formula & symmetry & system & theory & cell volume per atom [Å³ per atom] & lab value \\
\hline
orthorhombic tantalum monoboride & Pnma & - & optB88-vdW & 11 & TaB (Cmcm): volume 11.21 Å³/atom (diffraction) \\
BeHg2SeTe2 & Imm2 & - & r2SCAN & 29 & - \\
SnSe & R-3m & - & optB86b-vdW & 29 & SnSe (Fm-3m): volume 27.27 Å³/atom (diffraction) \\
orthorhombic NiRu3 & Pmm2 & biaxially strained by -0.75% in the (001) plane & r2SCAN & 13 & - \\
Co2B & I4/mcm & - & BLYP & 9 & volume 8.85 Å³/atom (diffraction) \\
monoclinic Co2Fe4Ti7 & C2/m & under an applied pressure of 3 GPa & PET-OMat-S (machine-learned potential) & 13 & - \\
orthorhombic ordered Ba0.5Sr0.5Sn2O3 & Amm2 & - & PBEsol & 19 & - \\
monoclinic ordered Hf0.5Zr0.25Ti0.25Si & Pm & -4.5% [100] uniaxial strain & SevenNet-0 (machine-learned potential) & 17 & - \\